compound; symmetry; case; functional; remark; result; experimental value
orthorhombic TiNb2CN2; Imm2, no. 44; (010) face, 6.5 Å thick; PET-MAD-S 1.6 (machine-learned potential); -; E_surf 1.38 J m⁻²; -
hexagonal LaIr3B2; P6/mmm, no. 191; -; DFT-PBEsol; -; DOS within ~0.4 eV of EF 0.384 states/eV per atom; -
Ge3Si12P; P1; close pair; DFT (LDA); doubtful: it includes the strain energy of another functional's geometry; energy of the pair relative to the two isolated defects 0.464 eV; -
NaNbCl6; P21/c; sheet, 1 layer; DFT (LDA); -; calculated VBM–CBM gap 2.19 eV; -
rhombohedral GeSb2SeTe3; R3m, no. 160; sheet, 1L; rev-vdW-DF2; -; cleavage energy Ecl 0.44 J m⁻²; -
rhombohedral antimony; R-3m, no. 166; (0001) face, 11.0 Å thick; DFT (LDA); doubtful: the k-mesh, or the interpolation on it, may be too coarse; workfunction 4.64 eV; Sb (R-3m): work function 4.56 eV (approximate, photoelectric threshold)
alpha-PbO2-type titanium dioxide; -; Bi on the Ti site, on 1 of 8 sublattice sites; MACE-MPA-0+D3(BJ) (machine-learned potential); -; substitutional energy 6.28 eV; -
rhombohedral InGaO3; R-3, no. 148; (0001) face, 18.6 Å thick; PBEsol+D3(BJ); doubtful: it includes the strain energy of another functional's geometry; E_surf 1.63 J m⁻²; -
rocksalt hafnium nitride; Fm-3m, no. 225; -; DFT (LDA); -; volume 11.1 Å3/atom; volume 11.53 Å³/atom (diffraction)
orthorhombic Cs2Rb2Cl3Br; Pmm2, no. 25; subjected to +0.8% equibiaxial strain parallel to (100), a {110} plane of the underlying tetragonal lattice; PBE+D4; -; "calculated largest energy gap near the Fermi level 4.516 eV; calculated ε(lowest unoccupied) − ε(highest occupied) 4.516 eV"; -
rhombohedral Si2GeSn; R3m, no. 160; Ga on the Sn site, on 1 of 7 sublattice sites; DFT-r2SCAN; -; "lattice parameter a 4.054 angstrom; lattice parameter c 20.02 angstrom; average of the 4 shortest interatomic distances from the doping site 2.395 angstrom; relative change in volume per atom -1.894 %"; -
monoclinic InGa2Se2S; Cm, no. 8; -; PBE+D3(BJ); -; heat of formation -0.57 eV per atom; -
monoclinic Sc3InN4; C2/m, no. 12; -; PET-OMat-S (machine-learned potential); -; volume 11.9 Å3/atom; -
monoclinic Mg4In8Sb3As; Cm, no. 8; -; WC; doubtful: the cell and its end members may not have kept one structure; formation energy referenced to the Cm phases of MgIn2Sb and MgIn2As 3.670 meV per atom; -
orthorhombic TiSiO4 (titanium orthosilicate); Cmmm, no. 65; neutral vacancy on the Ti sublattice, supercell of 24 atoms; DFT-PBE; doubtful: the moment doesn't fit the electron count, so bands are partly filled on this k-mesh; "M_tot per cell 3.09 Bohr magnetons; largest local spin magnetic moment μ_spin 0.420 Bohr magnetons"; -
Hf3ZrO8; P-42m; neutral Zr vacancy, 48-atom cell; DFT-r2SCAN; -; "mean radial displacement of the defect's first coordination shell (positive outward) 0.264 angstrom; maximum host-atom displacement Δr_max 1.327 angstrom"; -
monoclinic Sn4Si4C5Ge3; Pm, no. 6; -; PET-OMAD-S (machine-learned potential); -; "modulus of rigidity (Hill average) 57.03 GPa; Young's modulus E in the Hill approximation 145.3 GPa; ν (Hill average) 0.274; estimated Vickers hardness (empirical correlation) 8.612 GPa"; -
L12 TiPt3; -; (111) face, 4.5 Å thick; DFT-PBEsol; -; DOS within ~0.2 eV of EF 1.139 states/eV per atom; -
monoclinic Cd3Zn2S3Se2; Cm, no. 8; P on the S site (next to 1 Cd and 3 Zn), on 1 of 9 sublattice sites; DFT-PBEsol; -; substitutional energy 2.18 eV; -
NiSnSb2; R3m; (11-20) surface, 4.2 Å film; DFT-PBE; -; E_surf 0.54 J m⁻²; -
orthorhombic Mo2Se3Te; Pmm2, no. 25; neutral vacancy on the Te sublattice, 24-site supercell, all Δμ = 0 relative to the elemental phases; PBE+D3(BJ); -; formation energy 2.61 eV; -
α-gallium nitride; -; -; DFT (LDA); -; calculated VBM–CBM gap 1.84 eV; band gap 3.3 eV (wurtzite)
GeSi3O8; Immm; Ag substituting for Si (site 1 of 2), 1 in 9; MACE-MPA-0 (machine-learned potential); -; substitutional energy 10.10 eV; -
monoclinic MgCdZn2O4; Pm, no. 6; -; DFT (LDA); -; heat of formation -1.89 eV per atom; -
skippenite (Bi2Se2Te); R-3m; neutral Li interstitial, 35-atom cell, from the pure elements; r²SCAN+D3(BJ); doubtful; formation energy -1.10 eV; -
Heusler NbRu2Al; -; (110) face, 8.7 Å thick; PW91; doubtful: it includes the strain energy of another functional's geometry; E_surf 2.48 J m⁻²; -
trigonal InAl3N4; P3m1, no. 156; (11-20) face, 4.8 Å thick; DFT (LDA); -; electron affinity χ 4.39 eV; -
Ca4Bi2O; I4/mmm; (100) surface, 9.4 Å film; DFT-PBEsol; -; E_surf 0.87 J m⁻²; -
monoclinic Ge2SSe; Cm, no. 8; (010) face, 7.7 Å thick; HSEsol; -; ionization potential 5.24 eV; Ge2SSe (alloy, Pnma): ionisation energy 5.6 eV (XPS)
ZnCd3Te2Se2; Cmm2; -; DFT (LDA); -; effective mass of electrons 0.05 m₀; -
TiSn2S3Se3; -; sheet; DFT-HSE06; doubtful: the step to a band edge, which was taken from another method's bands, may not hold here; ionization potential 6.23 eV; -
CuPt-ordered InAlP2; R3m, no. 160; (11-20) face, 6.1 Å thick; HSE06@PBE; -; ionization potential 5.89 eV; -